Computed values

* RbCdP (space group P63/mmc), on the lattice of KCdP: r²SCAN50 calculated band gap 3.46 eV
* FeB2O4 (space group C2/c): DFT-HSE06 (remark: not the ground state) calculated band gap 3.59 eV
* silver aluminum disulfide (AgAlS₂) (space group R3̄m): DFT-HSE06 calculated band gap 2.68 eV; vs experiment: AgAlS2 (I-42d): band gap = 3.13 eV (single crystal, room-temperature gap)
* Eu₆STe₅ (space group C2/m): DFT-HSE06 (remark: doubtful) calculated band gap 0.34 eV
* ordered InAs₀.₂₅Sb₀.₇₅ (space group Amm2): DFT-HSE06 calculated band gap 0.00 eV
* Pb3S2Se (space group Immm): DFT-HSE06 calculated band gap 0.65 eV
* Sr2GeO4 (space group Ama2): DFT-HSE06 calculated band gap 4.98 eV
* oxygen (O) (space group P4₂/mnm), at 3 GPa: rVV10 (remark: doubtful: the gap is so narrow that the bands may be crossed or inverted) calculated band gap 0.10 eV